WCoP (Pnma) by LDA -> volume 11.7 Å³ per atom
vulcanite CuTe by rev-vdW-DF2 -> volume 22.7 Å³ per atom [experiment: volume = 21.37 Å³/atom (diffraction)]
NbTiSi4 (F222), +0.75% axial strain in the [001] direction by SevenNet-l3i5 (machine-learned potential) -> volume 14.5 Å³ per atom
ordered Hf0.5Zr0.5O2 (I41/a), (001) biaxial strain, ε = +3% by SevenNet-l3i5 (machine-learned potential) -> volume 12.1 Å³ per atom
wurtzite GaP, +2.4% axial strain in the [11-20] direction by r2SCAN+D4 -> volume 20.3 Å³ per atom [experiment: unstrained GaP (F-43m): volume = 20.24 Å³/atom (diffraction)]
B2 TlMg (Pm-3m) by GGA-PBEsol -> volume 23.4 Å³ per atom [experiment: volume = 23.88 Å³/atom (diffraction)]
Ni8GeSi7 (Cm), -1% biaxial strain in the (001) plane by MACE-MPA-0 (machine-learned potential) -> volume 12.2 Å³ per atom
Ni2BaAsSb (I4mm) by MACE-MPA-0 (machine-learned potential) -> volume 22.0 Å³ per atom
GaScO3 (C2/c) by GGA-PBEsol -> volume 12.5 Å³ per atom
Ir3NiGeSi3 (Pm) by SevenNet-l3i5 (machine-learned potential) -> volume 14.3 Å³ per atom
Mn2AsCl (P-6m2) by MACE-MPA-0 (machine-learned potential) -> volume 19.3 Å³ per atom
RuCoNiSi6 (I4mm) by BLYP -> volume 14.7 Å³ per atom
beta-Si3N4, (0001) biaxial strain, ε = -1.6% by GFN1-xTB (tight binding) -> volume 11.1 Å³ per atom [experiment: unstrained Si3N4 (P63/m): volume = 10.42 Å³/atom (diffraction)]
Ti3SiO8 (P2/m), (001) biaxial strain, ε = -3.6% by rigid-ion Morse (force field) -> volume 9.5 Å³ per atom
TiCoPSb (P3m1), pressurized to 2 GPa by GGA-PBEsol -> volume 15.6 Å³ per atom
TiHf2Pb3O9 (P4/mmm), pressurized to 12 GPa by GGA-PBE -> volume 12.9 Å³ per atom
face-centered cubic Au, pressurized to 16 GPa by GGA-PBEsol -> volume 15.8 Å³ per atom [experiment: Au (Fm-3m) at ambient pressure: volume = 16.88 Å³/atom (293 K, diffraction)]
Nb4BPS2 (P-3m1) by SevenNet-l3i5 (machine-learned potential) -> volume 15.3 Å³ per atom
4H-Ag by GGA-PBEsol -> volume 16.7 Å³ per atom [experiment: volume = 18.04 Å³/atom (diffraction)]
Cu3Se2Te (P3m1), +3% biaxial strain in the (0001) plane by GGA-PBEsol -> volume 21.1 Å³ per atom
NaLaZr2O6 (Imm2), +1.2% biaxial strain in the (001) plane by SevenNet-0 (machine-learned potential) -> volume 14.1 Å³ per atom
ordered Hg0.5Zn0.5S0.5Te0.5 (R3m), pressurized to 8 GPa by PET-MAD-S 1.6 (machine-learned potential) -> volume 24.2 Å³ per atom
WZrK2O6 (P4/mmm) by PET-MAD-S 1.6 (machine-learned potential) -> volume 13.3 Å³ per atom
Ta5Ti3C4 (P3m1), -1.5% axial strain in the [0001] direction by PET-MAD-S 1.6 (machine-learned potential) -> volume 13.3 Å³ per atom